Computed values

With r2SCAN, we obtain for La2YScO6 [R3] a calculated band gap of 4.98 eV.
With PBE0, we obtain for cubic RbCdF3 [Pm-3m] a calculated band gap of 5.96 eV.
With GW (G0W0 from HSE06), we obtain for K2PtC2 [P-3m1] a calculated band gap of 2.51 eV.
With DD-r²SCANH with spin-orbit coupling, we obtain for La2MoO6 [I4_1/acd] a calculated band gap of 4.84 eV. In the lab, it shows an optical gap of 3.65 eV (at an unstated temperature, by reflection spectroscopy, on a powder).
With r²SCAN+U, we obtain for NaFeO3 [R-3] a calculated band gap of 1.63 eV.
Calculations on LaIrSi [P213] with HSE06 yield a calculated band gap of 0.00 eV. In the lab, LaIrSi (P213) shows a band gap of 0 eV (LaIrSi (ZrOS) type, a metal, no gap).
Calculations on NaFe4Sb12 [Im-3] with PBE yield a calculated band gap of 0.00 eV. Measurements on it find a band gap of 0 eV (a metal, no gap).
Calculations on AgP2 [P2_1/c] with HSE06 yield a calculated band gap of 1.23 eV.
Calculations on Co5B2P [I4/mcm] with r2SCAN yield a calculated band gap of 0.00 eV.
Calculations on LiSbO3 [Pnna] with HSE06 yield a calculated band gap of 4.28 eV.
Calculations on RbOH·3H2O [Cm] with r²SCAN+rVV10 yield a calculated band gap of 5.28 eV.
With r2SCAN, we obtain for NaLuS2 [P-3m1] a calculated band gap of 2.70 eV.